{"formula": "Ba₃V₄O₁₃", "sg": "C2/c", "xc": "r2SCAN0", "calculated band gap [eV]": 5.79}
{"formula": "Ba₂CuTeO₆", "sg": "C2/m", "xc": "HSEsol", "calculated band gap [eV]": 3.43}
{"formula": "olivine Tm₂ZnS₄", "xc": "r2SCANh", "remark": "4f levels left out", "calculated band gap [eV]": 3.38, "observed": "band gap = 3.6 eV (olivine type)"}
{"formula": "LiBaB9O15", "sg": "R-3c", "case": "on the r2SCAN structure", "xc": "mBJ", "calculated band gap [eV]": 8.96}
{"formula": "NaCeP₂Se₆", "sg": "P2₁/c", "xc": "r2SCAN+D3", "calculated band gap [eV]": 0.98}
{"formula": "Ba3MgSb2O9", "sg": "P63/mmc", "xc": "B3LYP", "calculated band gap [eV]": 4.87}
{"formula": "BaMn₂Sb₂", "sg": "I4/mmm", "xc": "HSE06, corrected for spin-orbit coupling", "calculated band gap [eV]": 0.77, "observed": "band gap = 0.41 eV (tetragonal ThCr2Si2-type, four-probe electrical resistivity)"}
{"formula": "cesium silver indium chloride double perovskite", "xc": "vdW-DF-cx", "calculated band gap [eV]": 0.86}
{"formula": "CuNb₃O₈", "sg": "P2₁/c", "xc": "HSE06+D3", "calculated band gap [eV]": 1.97, "observed": "band gap = 1.3 eV (300 K)"}
{"formula": "tetragonal BiOCl", "sg": "P4/nmm", "case": "on the r2SCAN+rVV10 structure", "xc": "an optimally tuned hybrid with spin-orbit coupling", "calculated band gap [eV]": 3.90, "observed": "band gap = 3.21 eV (undoped)"}
{"formula": "chalcopyrite CdSnAs2", "sg": "I-42d", "xc": "HSEsol", "calculated band gap [eV]": 0.25, "observed": "band gap = 0.26 eV (chalcopyrite, 0 K)"}
{"formula": "BiCu₃S₃", "sg": "P2₁2₁2₁", "xc": "HSE06+D3", "calculated band gap [eV]": 1.49, "observed": "optical gap = 1.4 eV (direct forbidden Tauc fit, optical absorption)"}